{"formula": "Ti-W compound TiW2", "sg": "I4/mmm", "xc": "GGA-PBEsol", "resistivity times mean free path, ρλ (in the basal plane) [10⁻¹⁶ Ω m²]": 5.401, "resistivity times mean free path, ρλ (along c) [10⁻¹⁶ Ω m²]": 11.95}
{"formula": "LiAsSe2", "sg": "R-3m", "xc": "PET-OMat-S (machine-learned potential)", "bulk modulus [GPa]": 43}
{"formula": "In3GaSe2S2", "sg": "P3m1", "xc": "r²SCAN", "mean electron effective mass [electron masses]": 0.15}
{"formula": "Ti4AlN3 (titanium aluminum nitride)", "sg": "P63/mmc", "case": "-2% (0001) biaxial strain", "xc": "GGA-PBEsol", "energy relative to the unstrained cell [meV/atom]": 13.41, "mean in-plane stress, positive in tension [GPa]": -10.28}
{"formula": "hcp Cd", "sg": "P63/mmc", "case": "at 4 GPa", "xc": "GGA-PBEsol", "remark": "without LO-TO splitting", "highest zone-center phonon frequency [cm⁻¹]": 128}
{"formula": "MgCdSSe", "sg": "P3m1", "xc": "PBE+D3(BJ)", "hole mass (harmonic mean over directions) [m_e]": 0.410}
{"formula": "In4GaP4As", "sg": "R3m", "xc": "SevenNet-0 (machine-learned potential)", "lowest optical phonon at the zone centre (negative if imaginary) [cm⁻¹]": 31.38}
{"formula": "BaSrTa2O6 (barium strontium tantalum oxide)", "sg": "P4/mmm", "xc": "GGA-PBE", "formation energy [eV per atom]": -2.9}
{"formula": "BiTl2SbTe4", "sg": "C2/m", "case": "+0.75% strain applied along the [100] axis", "xc": "GGA-PBE", "energy relative to the unstrained cell [meV/atom]": 0.133, "uniaxial stress, positive in tension [GPa]": 0.208}
{"formula": "B1 potassium fluoride", "observed": "volume = 19.11 Å³/atom (diffraction)", "xc": "LDA", "volume [Å³ per atom]": 17}
{"formula": "In6Te2Se3S", "sg": "Cm", "xc": "HSE06@PBE", "theoretical smallest direct gap [eV]": 1.009}
{"formula": "ZrNb3", "sg": "Cmmm", "case": "-2.4% biaxial strain in the (001) plane", "xc": "PET-OMat-S (machine-learned potential)", "energy relative to the unstrained cell [meV/atom]": 6.852, "mean in-plane stress, positive in tension [GPa]": -2.226}
{"formula": "Nb4Hf3C3N4", "sg": "Cm", "xc": "GGA-PBEsol", "density of states within about 0.4 eV of the Fermi level [states/eV per atom]": 0.335}
{"formula": "Co-Ag-Al compound CoAgAl2", "sg": "P4mm", "xc": "r²SCAN", "net magnetic moment [μB per atom]": 0.3}
{"formula": "Au3In2", "sg": "P-3m1", "xc": "LDA", "density of states within about 0.2 eV of the Fermi level [states/eV per atom]": 0.293}
{"formula": "ZrSnO4 (zirconium tin oxide)", "sg": "P-3m1", "xc": "GW (G0W0 from PBE)", "theoretical band gap [eV]": 3.6}
{"formula": "Ge2MnSe4", "case": "2D sheet", "xc": "GGA-PBEsol", "theoretical band gap [eV]": 0.0}
{"formula": "Zn5MgSTe5", "sg": "P3m1", "xc": "rev-vdW-DF2", "mean electron effective mass [electron masses]": 0.14}
{"formula": "SnSi3", "sg": "P-3m1", "case": "-0.5% biaxial strain in the (10-10) plane", "xc": "GGA-PBEsol", "lattice constant c [Å]": 13.27, "density [g/cm³]": 3.646, "mean distance to the nearest neighbour [Å]": 2.408, "shortest distance from Si to its first shell of neighbours [Å]": 2.350, "longest distance from Si to its first shell of neighbours [Å]": 2.589, "strain normal to the (10-10) plane [%]": 0.332}
{"formula": "Ga7CCl12", "sg": "R-3", "case": "at 8 GPa", "xc": "LDA", "density of states within about 0.4 eV of the Fermi level [states/eV per atom]": 0.175}
{"formula": "Mg4SSeTe2", "sg": "P-42m", "case": "-1% (001) biaxial strain", "xc": "LDA", "energy relative to the unstrained cell [meV/atom]": 0.718, "mean in-plane stress, positive in tension [GPa]": -0.403}
{"formula": "tungsten sulfoselenide", "case": "2D sheet, uniaxial strain εxx = +1.5%, x ∥ shortest lattice vector", "xc": "GGA-PBE", "mean electron effective mass [electron masses]": 0.31}
{"formula": "TaNb2C3 (tantalum niobium carbide)", "sg": "C2/m", "case": "C2/m ordering, 50% unlike pairs", "xc": "SevenNet-0 (machine-learned potential)", "energy relative to the C2/m order with 44% unlike pairs [meV/atom]": 0.423}
{"formula": "boron subphosphide", "sg": "R-3m", "case": "P = 6 GPa", "xc": "AM05", "remark": "without LO-TO splitting", "highest zone-center phonon frequency [cm⁻¹]": 1096}